First-principles data

PBEsol+D3(BJ) predicts that BiFS [Pnma, no. 62] has a theoretical bandgap of 1.80 eV. DFT-HSE06 gives In2IrRh [Fm-3m, no. 225] a theoretical bandgap of 0.00 eV. DFT-HSE06 gives Zn5S2Se3 [I-4m2] a theoretical bandgap of 2.72 eV. As measured, ZnS0.4Se0.6 (alloy, F-43m) has a band gap of 2.83 eV (film, optical transmittance). evGW0@r²SCAN gives Cs4RbCuO2Te [P4/mmm] (+2.25% shear strain between [110] and [001]) a theoretical bandgap of 1.95 eV. HSE06+D3(BJ) gives Mo2S5SeW [P3m1, no. 156] a theoretical bandgap of 0.97 eV. B1WC predicts that CLiLuO6Si [R3, no. 146] has a theoretical bandgap of 5.49 eV. DFT-HSE06 gives LiYSTe [P3m1] a theoretical bandgap of 2.54 eV. evGW0@PBEsol predicts that As2S6Ti [R3, no. 146] has a theoretical bandgap of 2.84 eV. r²SCAN+D3(BJ)-ATM predicts that InGaAl4P2As4 [Cm] has a theoretical bandgap of 1.85 eV. r²SCANh predicts that AgAsO4Sr [Cmcm, no. 63] has a theoretical bandgap of 2.77 eV. GW (G0W0 from PBEsol) gives zinc-blende BeS [F-43m] (-2% biaxial strain in the (110) plane) a theoretical bandgap of 4.13 eV. When unstrained BeS (F-43m) is measured, the band gap is 5.5 eV. r²SCAN0 gives SrPbTeO6 [P312] a theoretical bandgap of 4.39 eV.